DFT results

NbVFe$_6$ (P$\bar{6}$m2, No. 187) by r2SCAN (remark: doubtful: it relaxed to a cell whose proportions differ from the given one's by over 8%) => magnetic moment per atom 1.38 Bohr magnetons per atom
PtS (P4$_2$/m, No. 84), +1% biaxial strain in the (100) plane by PBEsol => strain energy 2.177 meV/atom, mean in-plane normal stress in the tension-positive convention 2.108 GPa
MgCdHg$_2$Se$_4$ (P3m1, No. 156) by HSE06 => calculated VBM–CBM gap 0.59 eV
TaTi3P2 (I4mm) by optB88-vdW (remark: doubtful: the average over energy may be far from the value at the Fermi level itself, and can even change the other way) => mean density of states in a window of roughly ±0.2 eV centred on E$_F$ 0.605 states/eV per atom
YTi$_2$Co$_2$ (I4/mmm, No. 139) by r2SCAN => calculated VBM–CBM gap 0.00 eV
GaAl<sub>3</sub>Mn<sub>3</sub>YO<sub>12</sub> (R-3, rhombohedral), spins up-up-down by HSE06 => calculated VBM–CBM gap 4.48 eV
half-Heusler URhSb by r2SCAN => magnetic moment per atom 0.67 Bohr magnetons per atom
In$_3$Ga$_2$Sb$_5$ (I$\bar{4}$m2, No. 119) by M06 => calculated VBM–CBM gap 0.20 eV
Y$_3$ScO$_6$ (R$\bar{3}$, No. 148) by PBEsol (remark: doubtful) => hole effective mass m$_h$* harmonically averaged over directions 1.484 m_0
YPt$_2$Ge$_2$ (I4/mmm, No. 139) by AM05 => mean density of states in a window of roughly ±0.4 eV centred on E$_F$ 0.554 states/eV per atom
MgZnGa2Al2O8 (Imm2), -0.5% biaxial strain in the (001) plane by mTASK => onset energy of strong light absorption (abs. coeff. 10/μm) 6.660 eV, R at 589 nm 6.252 %, refractive index at 589 nm 1.667, extinction coefficient k at 589 nm 0.000, refractive index at 193 nm 1.876, extinction coefficient k at 193 nm 0.124
MnS (P4$_2$/mnm, No. 136), at 10 GPa by PBEsol+DMFT => largest persistent d-electron local moment in the paramagnet 3.469 Bohr magnetons, maximum instantaneous local moment of a d shell 3.676 Bohr magnetons
AgBi3O6 (P2/m) by r2SCAN => formation enthalpy -1.01 eV/atom
Mg5Ag6Cd (Immm) by PET-MAD-S 1.6 (machine-learned potential) (remark: without LO-TO splitting) => highest optical phonon frequency at Γ 246 cm^-1
Sr2SBr2 (R-3m) by r2SCAN+rVV10 => formation enthalpy -2.54 eV/atom
NbCo6Mo (P4/mmm) by optB86b-vdW => mean density of states in a window of roughly ±0.2 eV centred on E$_F$ 1.053 states/eV per atom, spin polarisation of the electronic states near the Fermi level -10.74 %, largest single-site spin moment (m$_{max}$) 0.891 Bohr magnetons
C5H6N2O5 (P-1), at 3 GPa by HSE06+D3(BJ) => average volume per atom 8.1 Å³/atom; vs measured: C5H6N2O5 (P-1) at ambient pressure: volume 9.51 Å³/atom (298 K, diffraction)
C$_2$Cl$_4$N$_3$P (Cmcm, No. 63), at 0.5 GPa by MS0 (remark: doubtful) => effective mass of electrons 4.33 m_0
C$_3$Ge$_3$Si$_2$ (R3m, No. 160) by PET-OMat-S (machine-learned potential) => formation enthalpy 0.97 eV/atom
SrCF (C2/m, No. 12) by WC => average volume per atom 17.2 Å³/atom
KSiO2H (Cmcm), on the lattice of KCO2H by vdW-DF-cx => calculated direct gap E$_g$,dir 1.598 eV
TiMoCo$_8$Al$_2$ (P3m1, No. 156) by SevenNet-l3i5 (machine-learned potential) => min. optical phonon freq. at Γ (imag. as negative) -43.20 cm^-1
coloradoite (HgTe), -1% biaxial strain in the (110) plane by Stillinger-Weber (force field) => average volume per atom 33.4 Å³/atom; vs measured: unstrained HgTe (F-43m): volume 33.85 Å³/atom (diffraction)
Y2FeC2 (C2/m), +3% biaxial strain in the (001) plane, other dimensions held by r2SCAN (remark: doubtful: the cells may be in different spin or electronic states, so their differences needn't come from the stated change) => mean density of states in a window of roughly ±0.2 eV centred on E$_F$ 0.542 states/eV per atom, spin polarisation of the electronic states near the Fermi level 3.02 %, largest single-site spin moment (m$_{max}$) 1.441 Bohr magnetons
CsSnI$_2$Br (Pmmm, No. 47), started as P21/m by MACE-MPA-0 (machine-learned potential) => average volume per atom 45.6 Å³/atom
Mg$_2$ScNi$_9$ (R$\bar{3}$m, No. 166) by MACE-MPA-0 (machine-learned potential) => average volume per atom 13.0 Å³/atom
ZnAs2Te (R3m), -0.5% biaxial strain in the (0001) plane by r2SCAN+D3(BJ) => average volume per atom 24.6 Å³/atom
WMo$_7$ (Fm$\bar{3}$m, No. 225) by PBEsol => calculated VBM–CBM gap 0.00 eV
kesterite-type Cu$_2$HgSnSe$_4$ by PBEsol+D3(BJ) => incompressibility 66 GPa
InS (P4$_1$2$_1$2, No. 92) by r2SCAN => median of the optical transition energies 4.840 eV
C$_8$H$_4$N$_2$ (P2$_1$/c, No. 14) by r2SCAN+D3(BJ) => effective mass of electrons 2.34 m_0
NiMoF6 (R-3) by PBEsol => incompressibility 32 GPa